{"formula": "CsTmCdTe₃", "sg": "Cmcm", "xc": "vdW-DF2", "volume [Å³/atom]": 40.7, "observed": "volume = 36.54 Å³/atom (293 K, diffraction)"}
{"formula": "HfAu₃", "sg": "Pmmn", "xc": "r2SCAN", "volume [Å³/atom]": 18.0}
{"formula": "chalcopyrite copper gallium telluride", "xc": "optB88-vdW", "computed band gap [eV]": 0.10, "observed": "band gap = 1.23 eV (chalcopyrite)"}
{"formula": "1T-zirconium(IV) sulfide", "xc": "PBE0", "electronic permittivity": 6.06, "observed": "electronic permittivity = 9.23 (CdI2 type, in the basal plane, 298 K, infrared reflectance)"}
{"formula": "antifluorite magnesium germanide", "sg": "Fm3̄m", "xc": "r2SCAN", "lattice constant a [Å]": 6.354, "observed": "a = 6.38 Å (300 K)"}
{"formula": "titanium mononitride (TiN)", "xc": "vdW-DF2", "longitudinal speed of sound [km/s]": 9.58, "transverse speed of sound [km/s]": 5.70, "Debye temperature [K]": 868, "observed": "longitudinal speed of sound = 9.4 km/s (Brillouin scattering), transverse speed of sound = 5.72 km/s (Brillouin scattering), Debye temperature = 636 K (rock-salt (B1))"}
{"formula": "zinc-blende BP", "sg": "F-43m", "xc": "BEEF-vdW", "elastic constant C33 [GPa]": 342, "elastic constant C44 [GPa]": 187, "elastic constant C66 [GPa]": 187, "observed": "C44 = 160 GPa (zincblende, 298 K, Brillouin scattering)"}
{"formula": "ScCu₂", "sg": "I4/mmm", "xc": "r²SCAN+D4", "formation energy [eV/atom]": -0.23}
{"formula": "BaTm₂ZnO₅", "sg": "Pnma", "xc": "B3LYP", "volume [Å³/atom]": 13.8, "observed": "volume = 13.57 Å³/atom (diffraction)"}
{"formula": "copper diphosphide (CuP₂)", "sg": "P2₁/c", "xc": "PBEsol", "lattice constant a [Å]": 5.737, "lattice constant b [Å]": 4.760, "lattice constant c [Å]": 7.432, "cell angle β [degrees]": 112.79, "observed": "a = 5.8, b = 4.806, c = 7.526 Å (X-ray diffraction, on the paper's own axes)"}
{"formula": "Ba3NiTa2O9", "sg": "P-3m1", "xc": "PBE0", "spin moment of Ni [μB]": 1.75}
{"formula": "alpha-strontium orthophosphate", "sg": "R3̄m", "xc": "PET-MAD, Reuss's bound at 300 K, on a structure that the potential relaxed and DFT didn't", "bulk modulus [GPa]": 89, "observed": "bulk modulus = 89.5 GPa (powder, room-temperature synchrotron XRD in multianvil press to 20 GPa)"}
{"formula": "V5Ge3", "sg": "I4/mcm", "xc": "LDA", "magnetic moment [μB/atom]": 0.00}
{"formula": "C14 Laves phase TiCr₂", "xc": "revPBE+D3", "magnetic moment [μB/atom]": 0.00}
{"formula": "tremolite (Ca₂Mg₅Si₈O₂₂(OH)₂)", "xc": "B3LYP", "remark": "of the electrons alone, at long wavelengths", "refractive index": 1.59, "birefringence": 0.0294, "observed": "refractive index = 1.62 (tremolite, at 589 nm, single value for birefringent crystal), size of the birefringence = 0.026 (tremolite, at 589 nm)"}
{"formula": "L12 ThRh₃", "xc": "r²SCAN+rVV10", "magnetic moment [μB/atom]": 0.00}